Computed values

Sr3(BO3)P (P63/mmc) | DFT (r2SCAN) | bulk modulus 61 GPa
CdSiN$_{2}$ (Pna2$_{1}$) | r2SCAN+rVV10 | theoretical E$_{g}$ 2.00 eV
Ge$_{4}$SiS$_{6}$ (Cc), (10$\bar{1}$) surface | r2SCAN+rVV10 (remark: may be polar) | surface energy γ 0.26 J/m^2
Dy3PbB (Pm-3m) | DFT (PBEsol) | shear modulus 50 GPa | modulus of elasticity in tension 120 GPa
1T-platinum ditelluride | rev-vdW-DF2 | mass density 9.93 g/cc | decomposition energy (negative if stable) -72 meV per atom | DOS at the Fermi level 0.46 per eV per atom; vs experiment: density = 10.16 g/cm³ (moncheite)
monoclinic iron(III) niobate (P2/c) | derived from displacements and Berry phases for the dielectric response (r2SCAN+U) | lowest IR-active phonon frequency 209 cm⁻¹
MgK$_{4}$P$_{14}$ (P2/c) | LAK | E$_{form}$ -0.46 eV/atom
MgZrTc4 (P63mc) | DFT (r2SCAN) | bulk modulus 207 GPa
CeBa$_{3}$Se$_{7}$ (Imm2) | AMSET without the carriers' screening of phonons (r2SCAN's bands fitted to HSE06's, with spin-orbit coupling) | POP share of the total electron scattering rate at 600 K (pure crystal) 95 % | AMSET peak σS² along the most favourable axis divided by σS² along the least favourable axis at equal n-type doping and 600 K 3.6 | maximum n-type power factor along the best axis at 600 K (AMSET) 0.7 μW/(cm K²) | electrical conductivity at an electron concentration of 10¹⁹ cm⁻³ and 600 K (AMSET) 0.00 S/cm | electron drift mobility μ computed using AMSET at a carrier density of 10¹⁹ cm⁻³ and 600 K 0.0 cm²/(V s)
Rb3MgTiBr9 (P63) | r2SCAN with independent particles and HSE06's gap | V$_{d}$ 6.8 | polarization-dependent absorption edge shift 0.01 eV | ε$_{∞}$ (IPA) 3.58 | theoretical maximum solar cell efficiency for a film 500 nm thick 5.3 % | linear absorption coefficient at a wavelength of 589 nm 0.00 per μm
BeSiO$_{3}$ (Ibam), (001) surface | DFT (r2SCAN) | surface energy γ 1.38 J/m^2
MoTiC$_{2}$ (P6$_{3}$/mmc), (10$\bar{1}$2) surface | DFT (r2SCAN) | surface energy γ 2.91 J/m^2
BaZn$_{2}$As$_{2}$O$_{8}$ (R$\bar{3}$), temperature: 300 | Boltzmann equation in r2SCAN | average κ$_{L}$ at 300 K (BTE, r2SCAN) 2.18 W/mK | lowest directional κ$_{L}$ at 300 K (r2SCAN) 1.35 W/mK | r2SCAN anisotropy ratio (max/min) of the lattice thermal conductivity κ$_{L}$ at 300 K 1.9 | mean phonon Γ/ω (r2SCAN, 300 K) 3.5 % | off-diagonal share of the lattice thermal conductivity at 300 K from r2SCAN Boltzmann transport 16.16 %
La4Ga6O15 (Cm) | DFT (r2SCAN) | largest squared coupling factor of the longitudinal thickness mode 3.0 % | maximum longitudinal piezoelectric strain coefficient 6.7 pC/N | e$_{33}$,max 0.91 C/m2 | largest transverse piezoelectric stress coefficient e$_{31}$,f of a film clamped in plane 1.57 C/m2 | g$_{33}$,max 44.1 mV m/N | highest thin-film figure of merit for energy harvesting (e31,f²/ε) 12.2 GPa
Li$_{6}$C$_{3}$Cl$_{2}$ (P2$_{1}$/c) | DFT (r2SCAN) | Debye-averaged speed of sound 4.02 km/s | max. P-wave velocity V$_{P}$ over all directions 7.12 km/s | min. single-crystal sound speed (all directions) 3.07 km/s | characteristic acoustic impedance of the polycrystalline material 11.3 MRayl | Cahill–Watson–Pohl κ$_{L}$,min at T = 300 K 1.16 W/mK
Th$_{3}$O$_{4}$S (R$\bar{3}$m), (0001) surface | r2SCAN+rVV10 | surface energy γ 1.22 J/m^2
MoVO$_{5}$F (P2$_{1}$) | r2SCAN+U | total magnetic moment per atom 0.00 μB/atom
BeMgSe$_{2}$ (Pna2$_{1}$) | r2SCAN+rVV10 | bulk modulus 64 GPa
LuV(BO3)2 (R-3), temperature: 300 | DFT (r2SCAN) (remark: without scattering by spins) | largest principal value of the r2SCAN BTE lattice thermal conductivity tensor at 300 K 10.09 W/mK | isotope-pure κ$_{ph}$ at T = 300 K, averaged over directions (BTE, r2SCAN) 9.74 W/mK | lattice thermal conductivity along the a axis at 300 K from the Boltzmann transport equation with r2SCAN 10.09 W/mK | κ$_{lat}$,b (300 K, BTE, r2SCAN) 10.09 W/mK | r2SCAN BTE lattice thermal conductivity along c at 300 K 8.74 W/mK
Mo$_{3}$O$_{7}$F$_{2}$ (C2) | DFT (r2SCAN) | E$_{form}$ -2.28 eV/atom
AlB2-type vanadium diboride (P6/mmm) | r2SCAN, at 300 K with vibrations | r2SCAN volume at 300 K including vibrational effects 7.85 Å³/atom; vs experiment: volume = 7.82 Å³/atom (diffraction)
TaSiN3 (C2/m) | DFT (r2SCAN) | total magnetic moment per atom 0.00 μB/atom
CoThSb (F$\bar{4}$3m), (310) surface, ISPIN = 1 | DFT (r2SCAN) | surface energy γ 1.24 J/m^2
Ge$_{3}$Te$_{2}$Cl$_{6}$ (P2$_{1}$/c) | r2SCAN+rVV10 | total magnetic moment per atom 0.00 μB/atom
Sr4Al2Ir2SbAsO6 (P4mm) | DFT (PBEsol) | shear modulus 59 GPa | modulus of elasticity in tension 150 GPa
Zn$_{6}$Ge$_{5}$SiAs$_{12}$ (C2) | hybrid DFT (HSE06) | theoretical E$_{g}$ 1.19 eV
K$_{2}$Ge$_{2}$O$_{3}$ (I2$_{1}$3) | hybrid DFT (HSE06) | theoretical minimum direct band gap 2.51 eV | theoretical E$_{g}$ (with SOC) 2.43 eV
VNbBa$_{2}$O$_{6}$ (I4/mmm) | r2SCAN+U | site magnetic moment (max.) 1.49 Bohr magnetons | saturation magnetization 0.00 T | energy change from FM to the most stable non-FM ordering -35 meV per magnetic atom
Ni$_{6}$FeMn$_{3}$ (P4/mmm) | DFT (r2SCAN) | V/N 11.8 Å³/atom
Mo$_{2}$Si$_{2}$O$_{7}$ (C2/m) | r2SCAN+U | shear modulus 73 GPa | modulus of elasticity in tension 194 GPa
Cs$_{5}$TlSc$_{2}$B$_{4}$O$_{12}$ (P$\bar{1}$) | DFT (r2SCAN) | total magnetic moment per atom 0.00 μB/atom
La$_{2}$Pb$_{4}$O$_{7}$ (P$\bar{1}$) | hybrid DFT (HSE06) | E$_{form}$ -1.99 eV/atom